| Compound | Space group | Case | Functional | Remark | Result | experiment |
|---|---|---|---|---|---|---|
| NaLaTi2O6 | I-42m | - | LDA | doubtful: it includes the strain energy of another functional's geometry | formation energy -3.37 eV per atom | - |
| w-AlN | - | +0.8% [0001] uniaxial strain | MEAM (force field) | - | volume 10.5 Å³ per atom | unstrained AlN (P63mc): volume = 10.43 Å³/atom (diffraction) |
| rock-salt YS | Fm-3m | 6 GPa | WC | - | volume 19.4 Å³ per atom | YS (Fm-3m) at ambient pressure: volume = 20.65 Å³/atom (diffraction) |
| NaCuInGaO4 | P3m1 | - | PBE | - | formation energy -1.29 eV per atom | - |
| GeSi2O6 | C222 | - | PBE0@PBE | - | theoretical band gap 7.34 eV | - |
| LaAgO2 | R-3m | +2% [0001] uniaxial strain | LDA | - | lowest optical phonon at the zone centre (negative if imaginary) 87.13 cm⁻¹ | - |
| Mg2CdZn2O5 | R3m | +3% [0001] uniaxial strain | PET-OMAD-S (machine-learned potential) | - | volume 12.8 Å³ per atom | - |
| Cu2MnSnSe4 | Fmm2 | - | PBE | - | density of states within about 0.4 eV of the Fermi level 0.236 states/eV per atom; spin polarisation near the Fermi level 11.54 %; largest spin moment on one atom 4.122 μB | - |
| InVC2 | P6_3mc | - | PBEsol | - | lattice constant a 3.395 Å; lattice constant c 11.02 Å; density 5.732 g/cm³; mean distance to the nearest neighbour 1.947 Å | - |
| InS | P6_3/mmc | relaxed from P63/mmc | PET-OMat-S (machine-learned potential) | doubtful: it includes the strain energy of another functional's geometry | formation energy -0.53 eV per atom | InS (Pnnm): formation enthalpy = -0.716 eV/atom (298 K) |
| LaScMn2O6 | P-3m1 | - | LAK | - | largest spin moment on one atom 3.754 μB | - |
| hexagonal La2O3 | - | under biaxial strain of +1.6% in the (0001) plane | TPSS | - | hole mass (harmonic mean over directions) 1.808 m_e | - |
| Ga2TeSe | Fmmm | +1% biaxial strain in the (001) plane, other dimensions held | PET-OMAD-S (machine-learned potential) | - | energy relative to the unstrained cell 1.272 meV/atom; mean in-plane stress, positive in tension 0.821 GPa | - |
| HfZrO4 | Pmmn | [100]–[001] shear strain: +6.75% | PBEsol | doubtful: the differences between the cells may be largely numerical noise or rounding | electron effective mass 0.90 electron masses | - |
| Ga3AsSb2 | I-4m2 | -1.2% [001] uniaxial strain | r2SCAN | doubtful: the differences between the cells may be largely numerical noise or rounding | lowest optical phonon at the zone centre (negative if imaginary) 49.60 cm⁻¹ | - |
| HfVO4 | P4/mmm | - | PET-OMat-S (machine-learned potential) | - | volume 10.1 Å³ per atom | - |
| PbGe4Se3Te2 | R3m | - | optB88-vdW | - | theoretical smallest direct gap 0.765 eV | - |
| alpha-Na2CO3 | - | - | HSE06@PBE | - | theoretical band gap 4.95 eV | - |
| ScGeBi3S7 | P3m1 | - | GLLB-SC | - | electron effective mass 0.28 electron masses | - |
| AlB2N2P | Cm | -0.5% [001] uniaxial strain | PBE+D3(BJ) | without LO-TO splitting | highest zone-center phonon 1379 cm⁻¹ | - |
| monoclinic GaAlO3 | C2/m | -0.8% uniaxial strain along [100] | CHGNet 0.3.0+D3(BJ) (machine-learned potential) | - | energy relative to the unstrained cell 0.254 meV/atom; uniaxial stress, positive in tension -0.947 GPa | - |
| SrPbAsI | Pmm2 | - | PBEsol+D3(BJ) | - | formation energy -0.65 eV per atom | - |
| CdHg3Zn2O6 | P3m1 | - | r2SCAN | - | formation energy -0.81 eV per atom | - |
| AgAu2 | Cmmm | - | PBEsol | - | density 16.09 g/cm³; mean distance to the nearest neighbour 2.711 Å; lattice constant a 4.628 Å; lattice constant b 8.093 Å; lattice constant c 2.765 Å; mean distance from the Ag site to its 14 nearest neighbours 2.983 Å | - |
| Sn3C2Ge | P3m1 | - | PET-MAD-S 1.6 (machine-learned potential) | - | shear modulus (Hill average) 45.77 GPa; Young's modulus (Hill average) 117.2 GPa; elastic constant C11 148.7 GPa; elastic constant C12 50.81 GPa; elastic constant C13 52.70 GPa; elastic constant C33 195.0 GPa | - |
| GeSiO4 | P321 | - | SCAN | - | electron effective mass 0.56 electron masses | - |
| In4TeSeS2 | - | 2D sheet, uniaxial ΔL/L0 = -2% along the in-plane direction orthogonal to a shortest lattice vector | HSE06@PBE | doubtful | electron affinity 4.15 eV | - |
| Sn3C4Si3 | P1 | - | PBEsol | - | volume 16.1 Å³ per atom | - |
| Ga3AlPBi3 | Cm | - | PET-MAD-S 1.6 (machine-learned potential) | - | volume 28.9 Å³ per atom | - |
| Al2PSb | R3m | - | LDA | - | volume 24.0 Å³ per atom | - |
| GeSc2Se2Te2 | I-4m2 | under biaxial strain of -1.2% in the (001) plane | r2SCAN | - | volume 25.7 Å³ per atom | - |
| Pb3ZrTi2O9 | Pmm2 | under biaxial strain of -1.5% in the (010) plane | PBEsol | - | volume 13.0 Å³ per atom | - |